DFT (PBEsol) run on Sc3SeS2 (Cmcm) finished: volume = 18.2 Å³/atom
hybrid DFT (HSE06) run on Hf2VMo2 (R-3m) finished: bulk modulus = 161 GPa
DFT (PBEsol) run on CdGeP2 chalcopyrite, (001) plane strained biaxially by +1% finished: volume = 22.3 Å³/atom; vs observed: unstrained CdGeP2 (I-42d): volume 22.15 Å³/atom (diffraction)
SCAN+rVV10 run on trigonal PtTaS3Se (#156) finished: energy of formation = -0.46 eV/atom
DFT (PBEsol) run on rhombohedral MoLi3O3F3 (#146), (0001) plane strained biaxially by -1% finished: energy relative to the unstrained cell = 0.912 meV/atom, mean in-plane stress, positive in tension = -1.435 GPa
HISS run on monoclinic Mg3LiKO4 (#8) finished: calculated smallest direct gap = 6.157 eV, hole mass (harmonic mean over directions) = 3.045 m_e, shear modulus (Hill average) = 49.56 GPa, Young's modulus (Hill average) = 124.5 GPa, Poisson's ratio (Hill average) = 0.256, longitudinal speed of sound in a polycrystal = 7.381 km/s
hybrid DFT (HSE06) run on Pt2Si (I4/mmm), +2.4% biaxial strain in the (100) plane (remark: without LO-TO splitting) finished: top optical phonon = 324 cm-1
DFT (r2SCAN) run on tetragonal VAgMgO4 (#82) (remark: without LO-TO splitting) finished: top optical phonon = 864 cm-1
G0W0+BSE run on tetragonal HgCs2Se2 (#139) finished: binding energy of the lowest direct exciton = 0.830 eV, refractive index at 589 nm with excitons = 1.994
HSEsol+SOC run on rhombohedral ordered In0.2Al0.8Sb0.2As0.8 (#160) finished: calculated band gap = 1.14 eV
vdW-DF-C09 run on LiSnAs (P3m1) finished: elastic constant C33 = 19.78 GPa, elastic constant C44 = 11.39 GPa, Poisson's ratio (Hill average) = 0.257
DFT-LDA run on tetragonal PtNaPS4 (#140), pressure: 1.5 GPa finished: volume = 20.1 Å³/atom
r²SCAN-L run on tetragonal ZnTiZr (#123) finished: energy of formation = -0.15 eV/atom
DFT (r2SCAN) run on rhombohedral Al3WHf2 (#166), uniaxially strained by +1.5% along [0001] finished: density of states within about 0.2 eV of the Fermi level = 0.578 states/eV per atom, energy relative to the unstrained cell = 2.848 meV/atom, uniaxial stress, positive in tension = 3.515 GPa
DFT (PBEsol) run on VWIrAu (Pmmm) finished: lowest optical phonon at the zone centre (negative if imaginary) = 61.56 cm⁻¹, electron-phonon coupling constant λ = 0.457, electrons' mean free path at 300 K = 6.356 nm
SevenNet-0+D3(BJ) (machine-learned potential) run on Li2YO6I (R-3) finished: volume = 11.7 Å³/atom